Computed values

DFT (PBE) run on tetragonal indium(II) telluride [I4/mcm] finished: a-axis length = 8.629 Å, lattice parameter c = 7.231 Å; vs measured: a = 8.437, c = 7.139 Å (TlSe type, tetragonal)
DFT (PBEsol) run on Y3AlN4 [R-3m], C at the N position (C(N)) (next to 6 Y), 1 in 16 finished: a-axis length = 3.330 Å, lattice parameter c = 32.26 Å, average distance from the dopant site to its 6 nearest neighbors = 2.426 Å, change in average atomic volume = 0.737 %
r2SCAN meta-GGA run on Cd3MgS2Se2 [Cmm2] finished: a-axis length = 8.414 Å, b = 8.431 Å, lattice parameter c = 5.951 Å
DFT (PBE) run on Al4HfZrC5 [R3m] finished: a-axis length = 3.342 Å, lattice parameter c = 41.07 Å
DFT (PBEsol) run on LaBN2 [P-1] finished: a-axis length = 6.557 Å, b = 6.834 Å, lattice parameter c = 7.761 Å; vs measured: a = 6.613, b = 6.87, c = 7.798 Å (diffraction, on the paper's own axes)
DFT (PBEsol) run on TiSi3O8 [P2/m] finished: a-axis length = 4.293 Å, b = 2.730 Å, lattice parameter c = 8.663 Å
r2SCAN meta-GGA run on diniobium pentoxide [Pbam], W at the Nb position (W(Nb)), 1 in 8 finished: a-axis length = 5.563 Å, b = 12.23 Å, lattice parameter c = 3.556 Å, average distance from the dopant site to its 5 nearest neighbors = 1.869 Å, change in average atomic volume = 0.457 %
DFT (PBE) run on zircon-type gadolinium orthovanadate finished: a-axis length = 7.280 Å, lattice parameter c = 6.378 Å, crystal density = 5.349 g/cm^3, mean distance to the closest neighbouring atom = 1.831 Å, minimum distance between any two atoms = 1.724 Å; vs measured: a = 7.211, c = 6.35 Å (zircon type, X-ray diffraction), density 5.48 g/cm³ (zircon, single crystal)